{"formula": "TiV2NbSi8", "sg": "Pmm2", "case": "+1% biaxial strain in the (001) plane", "xc": "PBE", "theoretical E_gap [eV]": 0.0}
{"formula": "InBP2", "sg": "P-4m2", "xc": "HSE06@PBE", "theoretical E_gap [eV]": 0.8}
{"formula": "Cu6SeS5", "sg": "Cm", "case": "(010) in-plane biaxial strain of -2.4%", "xc": "PBEsol", "theoretical E_gap [eV]": 0.0}
{"formula": "ordered W0.5Mo0.5S2", "sg": "P-6m2", "case": "[0001] axis strained uniaxially by +1%", "xc": "r²SCAN+D3(BJ)", "theoretical E_gap [eV]": 1.0, "expt.": "unstrained W0.5Mo0.5S2 (alloy, P63/mmc): band gap 1.4 eV (photoluminescence at ambient conditions)"}